Simulation summary

crystal, space group, system, functional, remark, result, observed
cubic Ag, Im-3m, -, r2SCAN-L, -, volume 17.9 Å³/atom, Ag (Fm-3m): volume 16.87 Å³/atom (diffraction)
rhombohedral CsZnCdBO₃Cl₂, R3, -, LDA, doubtful: it includes the strain energy of another functional's geometry, ΔH_mix relative to CsZn₂BO₃Cl₂ (R32) and CsCd₂BO₃Cl₂ (R32) -1.438 meV atom⁻¹, -
tetragonal TaIr₂Cu, I4/mmm, -, PBEsol, -, density of states within about 0.4 eV of the Fermi energy 0.575 states/eV per atom, -
orthorhombic CaZrO₃, Pnma, -, rSCAN, -, optical transition energy (median) 8.718 eV, -
ZrCu9In2, R-3m, "neutral In vacancy, 36-atom cell, from the pure elements", HSE06, doubtful: it includes the strain energy of another functional's geometry, energy of formation 1.54 eV, -
monoclinic Ni₄Al, C2/m, "Si replacing Al (Si_Al), 1 in 6", HSE06, -, substitutional energy -0.08 eV, -
tetragonal Hf₂MnAu₉, P4/mmm, -, LDA, -, density of states within about 0.4 eV of the Fermi energy 0.860 states/eV per atom; spin polarization near the Fermi level -18.04 %; largest local magnetic moment (spin contribution) 4.143 Bohr magnetons, -
zinc blende SiGe, -, "Re replacing Si (Re_Si), 1 in 27", vdW-DF-cx, doubtful: it includes the strain energy of another functional's geometry, substitutional energy 3.52 eV, -
Sr3Sn4Sb, I4/mcm, "neutral Sr vacancy (11-fold site), 32-atom cell", HSEsol, -, density of states within about 0.4 eV of the Fermi energy 0.338 states/eV per atom, -
orthorhombic SrPdPt₂O₆, Cmmm, "Ni replacing Pd (Ni_Pd), 1 in 4", N12-SX, -, calculated largest energy gap near the Fermi level 1.784 eV; calculated HOMO-LUMO energy gap ΔE_HL 1.784 eV, -
Li4UO5, I4/m, "(110) surface, 14.2 Å film", HSE06, -, nearest-neighbor distance averaged over all atoms 1.978 angstrom; slab thickness between the outermost nuclei 12.80 angstrom; shortest nearest-neighbor distance 1.853 angstrom, -
Pb6Se5Te, C2/m, "neutral Se vacancy (site 1 of 3), 36-atom cell, from the pure elements", HSE06, doubtful: it includes the strain energy of another functional's geometry, energy of formation 2.51 eV, -
orthorhombic Fe₃Ni₅, Cmmm, -, PBEsol, -, density of states within about 0.4 eV of the Fermi energy 0.870 states/eV per atom; spin polarization near the Fermi level -48.33 %; isotropic shear modulus μ (Hill approximation) 105.4 GPa; E_Hill 272.9 GPa; highest Γ-point phonon frequency of the simulation cell 297.1 cm-1; largest local magnetic moment (spin contribution) 2.733 Bohr magnetons, -
orthorhombic V₄Pd(100) surface, Fmmm, 10.7 Å film, SevenNet-l3i5 (machine-learned potential), -, surface energy 2.38 J/m², -
In3Al2AsSb4, C2, "(100) surface, 5.0 Å film", LDA, -, ionization potential (IP) 4.85 eV, -
rhombohedral Ti₇PtC₅, R-3m, middle pair, r²SCAN, -, density of states within about 0.4 eV of the Fermi energy 0.495 states/eV per atom; pairwise interaction energy ΔE_int (positive = repulsive) -0.533 eV, -
cubic CsVCl₆(110) surface, F-43m, 17.7 Å film, HSE06, -, calculated energy band gap 2.05 eV, -
monoclinic Zn₅SSe₂Te₂, Cm, "neutral Zn vacancy defect (Vac_Zn) (next to 1 S and 3 Se), 30-atom cell, from the pure elements", PBEsol, -, energy of formation 2.80 eV, -
triclinic BaCuBiTe₃, P-1, "Sb replacing Bi (Sb_Bi), 1 in 6", r2SCAN+rVV10, doubtful: it includes the strain energy of another functional's geometry, substitutional energy 0.41 eV, -
tetragonal CaNbIr₂Al, I-4m2, "Sn replacing Al (Sn_Al), 1 in 5", OFR2, -, density of states within about 0.4 eV of the Fermi energy 0.737 states/eV per atom, -
monoclinic Fe₄CoNi₁₁, C2/m, -, GAM, -, density of states within about 0.4 eV of the Fermi energy 0.752 states/eV per atom; spin polarization near the Fermi level -63.52 %; largest local magnetic moment (spin contribution) 3.039 Bohr magnetons, -
rhombohedral Sc₂AsPO₆, R3m, -, HSE06, -, "elastic stiffness coefficient c44 22.82 GPa; ΔH_mix relative to ScAsO₃ (R3m) and ScPO₃ (R3m) 4.646 meV atom⁻¹; Hill-averaged Poisson ratio 0.356; speed of sound (longitudinal, polycrystalline) 6.344 km/s; transverse elastic wave velocity in the polycrystal 3.000 km/s; elastic-constant Debye temperature T_D 412.5 K", -
monoclinic Ca₂La₂Pd₂CuAg, Cm, -, r2SCAN+SOC, -, E_f -0.51 eV per atom, -
trigonal TiNb₂Ru₃(10-10) surface, P-3m1, 7.6 Å film, HISS, -, density of states within about 0.2 eV of the Fermi energy 0.570 states/eV per atom, -